Simulation summary

compound  symmetry  system  method  remark  result  measured
gamma-Ge₃N₄  -  neutral vacancy on the Ge sublattice (6-fold site), cell size N_atoms = 28  LDA  -  calculated maximum gap around the Fermi energy 1.434 eV; calculated energy gap between occupied and unoccupied states 0.000 eV  -
SnGeO4  Cmmm  neutral Ge vacancy, 24-atom cell  HSE06  -  calculated maximum gap around the Fermi energy 0.809 eV; calculated energy gap between occupied and unoccupied states 0.000 eV; cell spin magnetic moment 4 μB; largest atomic spin magnetic moment 0.588 μB  -
α-quartz BeF2  P3121  Ga substituting for Be, 1 in 9  PBEsol  doubtful  calculated maximum gap around the Fermi energy 3.636 eV  -
ZnCdSn2O6  R3  Ga substituting for Sn (site 2 of 2), 1 in 8  r2SCAN  -  calculated maximum gap around the Fermi energy 1.995 eV; calculated energy gap between occupied and unoccupied states 0.000 eV  -
gamma-CuI  F-43m  Te substituting for I, 1 in 16  GFN1-xTB (tight binding)  -  calculated maximum gap around the Fermi energy 2.610 eV; calculated energy gap between occupied and unoccupied states 0.000 eV  undoped CuI (sphalerite, F-43m): band gap 2.95 eV (298 K, direct)
AlHgInTe₄  I-4  neutral Al-on-In antisite defect, cell size N_atoms = 35  PBEsol  -  calculated maximum gap around the Fermi energy 1.003 eV; calculated energy gap between occupied and unoccupied states 1.003 eV  -
GeSb₂Sc₂Se₇  P-3m1  -  LDA (VWN)  -  calculated maximum gap around the Fermi energy 0.362 eV; calculated energy gap between occupied and unoccupied states 0.362 eV  -
ordered Al₀.₅In₁.₅S₃  R3  neutral vacancy on the S sublattice (site 1 of 2), cell size N_atoms = 30  HSE06@PBE  -  calculated maximum gap around the Fermi energy 1.378 eV; calculated energy gap between occupied and unoccupied states 1.378 eV  -
MnO  R-3m  neutral Mn vacancy, 28-atom cell  PBE  -  calculated maximum gap around the Fermi energy 0.709 eV; calculated energy gap between occupied and unoccupied states 0.000 eV  undoped MnO (manganosite, Fm-3m): band gap 3.6 eV
zinc-blende GaAs  F-43m  -  HSE06@PBE  -  calculated maximum gap around the Fermi energy 0.846 eV; calculated energy gap between occupied and unoccupied states 0.846 eV  band gap 1.4 eV (300 K)
MnGa2S4  I-4  neutral Ga vacancy (site 2 of 2), 35-atom cell  PBEsol  -  calculated maximum gap around the Fermi energy 0.219 eV; calculated energy gap between occupied and unoccupied states 0.000 eV  undoped MnGa2S4 (I-4): band gap 3.47 eV (single crystal, in the basal plane, spectroscopic ellipsometry)
In2GaP3  P3m1  Sn substituting for In (site 2 of 2), 1 in 8  PBEsol  -  calculated maximum gap around the Fermi energy 0.773 eV; calculated energy gap between occupied and unoccupied states 0.000 eV  -